When NaCu2TiO4 (I-42m) is calculated with r2SCAN, the net magnetic moment is 0.12 μB per atom.
We ran r2SCAN on Pm6O8(O2) (C2/m) (remark: 4f moments left out) and found that its net magnetic moment is 0.00 μB per atom.
We ran r2SCAN on AgAuS (P21) and found that its net magnetic moment is 0.00 μB per atom.
When LiCo(CN2)2 (Pnnm) is calculated with r2SCAN, the net magnetic moment is 0.00 μB per atom.
When W2FeBe3 (P63/mmc) is calculated with PBE, the net magnetic moment is 0.00 μB per atom.
We ran r2SCAN on U2Co3Al (P63/mmc) and found that its net magnetic moment is 0.00 μB per atom.
We ran r2SCAN on LaIr3Pt2 (P6/mmm) and found that its net magnetic moment is 0.00 μB per atom.
When ZnMn2O3 (P-3m1) is calculated with r2SCAN, the net magnetic moment is 0.00 μB per atom.
We ran PBE on Li3CuS2 (Ibam) and found that its net magnetic moment is 0.00 μB per atom.
We ran r2SCAN+D4 on GeB2O3F2 (C2/m) and found that its net magnetic moment is 0.00 μB per atom.
We ran r2SCAN on LaCoPO (P4/nmm) (remark: the magnetic order is undecided) and found that its net magnetic moment is 0.14 μB per atom. In the lab, it shows a saturation moment per atom of 0.0825 μB (tetragonal ZrCuSiAs type (1111), powder, 2 K, SQUID magnetometry).
We ran PBE on YPd2O4 (I41/a) and found that its net magnetic moment is 0.00 μB per atom.
We ran r2SCAN+U+rVV10 on SrFeAlO4 (C2/m) and found that its net magnetic moment is 0.00 μB per atom.
We ran r2SCAN+rVV10 on La2InSe4Cl (Pbam) and found that its net magnetic moment is 0.00 μB per atom.
We ran PBE on ferrous pseudobrookite (FeTi2O5) and found that its net magnetic moment is 0.00 μB per atom.
When diaspore-type Fe(OH)F is calculated with r2SCAN, the net magnetic moment is 0.00 μB per atom.
We ran r2SCAN on MgCu4Si (F-43m) and found that its net magnetic moment is 0.00 μB per atom.
We ran r2SCAN on LuZrF6 (Fm-3m) and found that its net magnetic moment is 0.00 μB per atom.
We ran r2SCAN+U on Cs2CoFeO6 (P21/m) (remark: the magnetic order is undecided) and found that its net magnetic moment is 0.50 μB per atom.
We ran r2SCAN on LaCl3 (lanthanum trichloride) (Pnma) and found that its net magnetic moment is 0.00 μB per atom.
We ran r2SCAN on Ti2AuZn (I4/mmm) and found that its net magnetic moment is 0.00 μB per atom.
When TiCu2P2 (P-3m1) is calculated with r2SCAN, the net magnetic moment is 0.00 μB per atom.
When Mn5Ge3N8 (P-4) is calculated with r2SCAN, the net magnetic moment is 0.19 μB per atom.
We ran r2SCAN+rVV10 on Na3CuSeCl2 (P63/mmc) and found that its net magnetic moment is 0.00 μB per atom.
We ran r2SCAN on CsAuTe (Pnma) and found that its net magnetic moment is 0.00 μB per atom.
We ran HSE06 on orthorhombic perovskite LTON (Imma) and found that its net magnetic moment is 0.00 μB per atom.
When CsTiBr3 (P63/mmc) is calculated with PBE, the net magnetic moment is 0.00 μB per atom.
We ran r2SCAN+rVV10 on Cs2FeCrF8 (P-62m) (remark: the magnetic order is undecided) and found that its net magnetic moment is 0.06 μB per atom.
When Gd2MgSi2 (P4/mbm) is calculated with PBE, the net magnetic moment is 0.00 μB per atom.
When ZnTiN2 (P63mc) is calculated with r2SCAN, the net magnetic moment is 0.00 μB per atom.
When Li2ZnI4 (Pnma) is calculated with r2SCAN+rVV10, the net magnetic moment is 0.00 μB per atom.
We ran r2SCAN on FePdPt (Imm2) and found that its net magnetic moment is 1.29 μB per atom.